Computed values

With r2SCAN+D3(BJ), we obtain for 1T-PtSe2 in P-3m1 (+3.6% shear strain between [1-100] and [11-20]) an electronic density of states near the Fermi level (within about 0.2 eV) of 0.160 states/eV per atom, an average electron speed at the Fermi level of 3.506 10⁵ m/s, a strain energy of 5.352 meV per atom and a σ_shear of 2.263 GPa.
Calculations on SrCu2O3 in Cmmm (+1.5% uniaxial strain along [001]) with DFT-r2SCAN yield a V/N of 13.4 Å³/atom.
With WC, we obtain for AlLa2O6Sc in #12 a m_e* of 0.88 m_0.
Calculations on CoMnNi2 in #47 with MACE-MPA-0 (machine-learned potential) yield a ΔH_f of -0.02 eV atom⁻¹.
Calculations on Zn2Sn4Se5Te in P3m1 with PET-OMAD-S (machine-learned potential) yield a ΔH_f of -0.39 eV atom⁻¹.
Calculations on MoSi4Ti3 in #47 (biaxially strained by -1.5% in the (001) plane) with PET-MAD-S 1.6 (machine-learned potential) yield a strain energy of 3.812 meV per atom and an average in-plane normal stress (+ tensile, − compressive) of -2.679 GPa.
Calculations on Rh10TiGe5 in Pm with DFT-r2SCAN yield a ΔH_f of -0.57 eV atom⁻¹.
With DFT-PBEsol, we obtain for Co4CuTa in #216 (biaxially strained by +4.5% in the (001) plane) a total magnetic moment per atom of 0.52 Bohr magnetons per atom.
With DFT-r2SCAN, we obtain for MoRh in #51 a mass density of 11.40 g/cm^3, a mean NN distance of 2.706 Å, a length of lattice vector a of 13.33 Å, a length of lattice vector b of 2.727 Å, a unit cell dimension c of 4.782 Å and a ⟨d⟩ from the Mo site to its 12 NNs of 2.736 Å.
Calculations on 1T-tantalum disulfide (uniaxial [11-20] strain of -1.5%) with rMS-RPBEl yield an electronic density of states near the Fermi level (within about 0.2 eV) of 0.483 states/eV per atom and an average electron speed at the Fermi level of 5.451 10⁵ m/s.
Calculations on Sc3FeGa3Ge2 in P-62m (+2% biaxial strain in the (10-10) plane) with SevenNet-l3i5 (machine-learned potential) yield a strain energy of 5.639 meV per atom and an average in-plane normal stress (+ tensile, − compressive) of 2.599 GPa.
With MACE-MPA-0 (machine-learned potential), we obtain for ordered RhAsTe0.75Se0.25 in #146 a K_0 of 118 GPa.
Calculations on AsCuOPd in #129 with SevenNet-l3i5 (machine-learned potential) yield a V/N of 17.1 Å³/atom.
With DFT (LDA), we obtain for C8H18P2O4 in #12 (remark: doubtful: it includes the strain energy of another functional's geometry) a ΔH_f of -0.45 eV atom⁻¹.
With DFT-HSE06, we obtain for Cd2SiGeP3As in P1 a V/N of 22.5 Å³/atom.
Calculations on AuNa3Te2 in #214 (fixed Ag3AuTe2 cell) with DFT-HSE06 yield a calculated bandgap energy of 2.51 eV.
With HSEsol, we obtain for LaZr in #221 (fixed LaIn cell) an electronic density of states near the Fermi level (within about 0.2 eV) of 1.044 states/eV per atom and an average electron speed at the Fermi level of 3.490 10⁵ m/s.
With PET-OMAD-S (machine-learned potential), we obtain for PtAu8 in I4/mmm (remark: without LO-TO splitting) a top zone-centre optical mode of 137 cm-1.
Calculations on BeZn5S5Se in P3m1 with DFT-PBEsol yield a single-crystal elastic constant C13 of 45.57 GPa, a single-crystal elastic constant C33 of 160.3 GPa, a single-crystal elastic constant C44 of 29.36 GPa, a VRH Poisson's ratio of 0.306, a polycrystalline longitudinal elastic wave velocity v_l of 5.441 km/s and a shear sound speed (polycrystalline) of 2.877 km/s.
With DFT-PBEsol, we obtain for Au2Ca in #191 a calculated bandgap energy of 0.00 eV.
As measured, Fe (α, Im-3m) has a shear modulus of 82 GPa (293 K) and a Young's modulus of 210 GPa (293 K). With MEAM (force field), we obtain for hcp iron a Hill-averaged shear modulus G_H of 46.79 GPa, a Young's modulus (Voigt–Reuss–Hill average) of 128.8 GPa, a single-crystal elastic constant C11 of 234.6 GPa, a single-crystal elastic constant C12 of 157.8 GPa, a single-crystal elastic constant C13 of 124.6 GPa and a single-crystal elastic constant C33 of 281.8 GPa.
Experimentally, InS (Pnnm) at ambient pressure has a volume of 23.29 Å³/atom (diffraction). With DFT-r2SCAN, we obtain for InS in I4/mmm (at 1.5 GPa) a V/N of 21.9 Å³/atom.
Calculations on CoFe4IrSi2 in #115 with DFT-r2SCAN yield a single-crystal elastic constant C13 of 197.3 GPa, a single-crystal elastic constant C33 of 282.7 GPa, a single-crystal elastic constant C44 of 142.2 GPa, a largest atomic spin magnetic moment of 2.935 μ_B, a VRH Poisson's ratio of 0.321 and a polycrystalline longitudinal elastic wave velocity v_l of 6.041 km/s.
With PBEsol+DMFT, we obtain for PtSe2Te2V in #156 a calculated bandgap energy of 0.00 eV.
Calculations on ordered InSe0.25S0.75 in #8 with rev-vdW-DF2 yield a hole conductivity effective mass (directional harmonic mean) of 0.177 m_0.
Calculations on B19 MoPt (uniaxial [100] strain of -0.5%) with revTPSS yield an electronic density of states near the Fermi level (within about 0.2 eV) of 0.722 states/eV per atom and an average electron speed at the Fermi level of 3.724 10⁵ m/s.
With vdW-DF3-opt1, we obtain for MgTiH6 in R-3 an electronic density of states near the Fermi level (within about 0.2 eV) of 0.253 states/eV per atom.
When NiSiTi (Pnma) is measured, the volume is 13.19 Å³/atom (diffraction). Calculations on orthorhombic NiSiTi in #62 with DFT-r2SCAN yield a V/N of 13.0 Å³/atom.
With DFT-HSE06, we obtain for a sheet of Ge2SeTe (-0.75% biaxial strain in its plane) an ionization energy of 4.46 eV.
Measurements on C8H18N2O4 (C2/m) at ambient pressure find a volume of 8.38 Å³/atom (298 K, diffraction). Calculations on C8H18N2O4 in #12 (pressure: 4.5 GPa) with rVV10 yield a V/N of 6.9 Å³/atom.
Calculations on Zr3TiAs4 in P3m1 (at 7.5 GPa) with optB88-vdW yield an electronic density of states near the Fermi level (within about 0.2 eV) of 0.340 states/eV per atom.
With r2SCAN+rVV10, we obtain for ordered VMo0.5W0.5S4 in #25 an electronic density of states near the Fermi level (within about 0.4 eV) of 0.462 states/eV per atom.